DFT results

When triclinic C<sub>22</sub>H<sub>16</sub>N<sub>2</sub>O in P1, triclinic is calculated with r2SCAN+rVV10, the electron occupation of the 2p subshell per nitrogen atom is 3.2 and the N 2p-band center vs. VBM (occupied states) is -5.53 eV. We ran DFT-r2SCAN on SrRhGa in Pnma and found that its mean Sr Bader volume is 18.4 Å³, its mean Rh Bader volume is 25.6 Å³ and its mean Ga Bader volume is 19.6 Å³. When monoclinic Li<sub>3</sub>Mg<sub>2</sub>IrO<sub>6</sub> in C2/m, monoclinic is calculated with r2SCAN shifted to the HSE06 gap, the direct absorption onset at α = 10 μm⁻¹ is 1.60 eV and the theoretical maximum power conversion efficiency of a 0.5 μm thick solar cell from direct absorption is 28.9 %. We ran r2SCAN+rVV10 on monoclinic RbMnCrSe<sub>3</sub> in P2<sub>1</sub>/m, monoclinic and found that its valence-band separation E<sub>v1</sub> − E<sub>v2</sub> within the VBM spin channel is 0.13 eV. We ran DFT-r2SCAN on tetragonal BaFe<sub>2</sub>As<sub>2</sub> (barium iron arsenide) in I4/mmm, tetragonal and found that its Drude plasma frequency is 0.81 eV, its square root of the mean-square Fermi velocity is 2.48 ×10⁵ m/s, its ρλ is 202 ×10⁻¹⁶ Ω m², its minimum plasma frequency is 0.80 eV, its maximum plasma energy ħω_p is 0.82 eV and its figure of merit ρλ along the optimal transport axis is 182 ×10⁻¹⁶ Ω m². In the lab, it shows a plasma energy of 1.58 eV (in the basal plane, at 300 K, from a Drude-Lorentz fit of reflectivity, on a single crystal). When SrSn4(PO4)6 in R-3 is calculated with DFT-r2SCAN, the ab-plane hole mass is 21 m_e. We ran DFT-r2SCAN on monoclinic ordered Na<sub>1.5</sub>Li<sub>0.5</sub>SbSe<sub>3</sub> in C2/m, monoclinic and found that its Fermi-level density of states g(E<sub>F</sub>) in the presence of SOC is 0.41 per eV per atom. We ran r2SCAN+U shifted to the HSE06 gap on rhombohedral Na<sub>4</sub>Sc<sub>3</sub>MoO<sub>8</sub> in R-3m, rhombohedral and found that its direct absorption onset at α = 1 μm⁻¹ is 3.40 eV, its computed optical absorption onset relative to E<sub>g</sub> is 0.40 eV, its direct absorption onset at α = 10 μm⁻¹ is 5.42 eV, its direct absorption coefficient at 589 nm is 0.00 per μm and its theoretical maximum power conversion efficiency of a 0.5 μm thick solar cell from direct absorption is 1.7 %.